First-principles data

When cinnabar-type cadmium telluride in P3221, No. 154 is calculated with PBE, the VRH shear modulus G is 15.38 GPa, the polycrystalline Young's modulus (Hill) is 40.72 GPa, the c11 is 55.09 GPa, the c12 is 23.49 GPa, the c13 is 32.29 GPa and the c33 is 63.70 GPa. In the lab, CdTe (F-43m) shows a shear modulus of 14.2 GPa. In the lab, CdTe (zincblende, F-43m) shows a Young's modulus of 37 GPa.
When Ge2SiCN4O2 in P1 is calculated with LDA, the hole eff. mass (directional harmonic avg.) is 1.579 m_e.
When Li2CuS2 in P-4m2 (P-4m2 order with 100% unlike pairs) is calculated with PBE, the lattice parameter a is 3.869 Å, the c lattice constant is 5.896 Å, the calculated density is 2.663 g/cc and the average nearest-neighbour interatomic distance is 2.385 Å.
When tungsten disulphide (WS2) in P63/mmc, No. 194 (+1.2% biaxial strain in the (0001) plane) is calculated with optB86b-vdW, the atomic volume is 18.3 Å³/atom. As measured, unstrained WS2 (P63/mmc) has a volume of 17.68 Å³/atom (diffraction).
When ZrRuNiSi2 in I-4m2, No. 119 is calculated with PBEsol, the density of states within about 0.2 eV of the Fermi energy is 0.497 states/eV per atom.
We ran PET-OMat-S (machine-learned potential) on TiTa2IrCo8 in Cm, No. 8 (+1% biaxial strain in the (001) plane) and found that its atomic volume is 12.4 Å³/atom.
We ran GW (G₀W₀@PBE) on Ga2InP3 in P3m1, No. 156 and found that its theoretical band gap is 1.66 eV.
When RuNiGe2 in P21, No. 4 (-2.4% biaxial strain in the (010) plane) is calculated with PBEsol, the atomic volume is 13.0 Å³/atom.
We ran LAK on Pt3In2 in P63/mmc, No. 194 (-1.5% uniaxial strain along [0001]) and found that its strain energy per atom is 1.689 meV/atom and its σ (uniaxial, tension positive) is -1.874 GPa.
We ran PBEsol on nickel(II) oxide (NiO) in R-3m, No. 166 (-1.2% uniaxial strain along [0001]) and found that its lattice parameter a is 2.936 Å, its c lattice constant is 7.004 Å, its calculated density is 7.114 g/cc, its average nearest-neighbour interatomic distance is 2.058 Å, its minimum first-shell distance around Ni is 2.058 Å and its maximum first-shell bond length around nickel is 2.058 Å. When unstrained NiO (NaCl type, rhombohedrally distorted, R-3m) is measured, a = 4.18 Å. When unstrained NiO (trigonal, R-3m) is measured, the density is 6.79 g/cm³ (296 K, X-ray density).
When SiO2 in P6222 (+1% uniaxial strain along [0001]) is calculated with PET-MAD-S 1.6 (machine-learned potential), the atomic volume is 13.7 Å³/atom. In the lab, unstrained SiO2 (P6222) shows a volume of 13.23 Å³/atom (diffraction).
We ran PBE+D3(BJ) on Al2B4N3P3 in Cm, No. 8 (-3% biaxial strain in the (001) plane, other dimensions held) and found that its density of states within about 0.4 eV of the Fermi energy is 0.089 states/eV per atom, its strain energy per atom is 19.93 meV/atom and its avg. in-plane stress (+ = tension) is -8.427 GPa.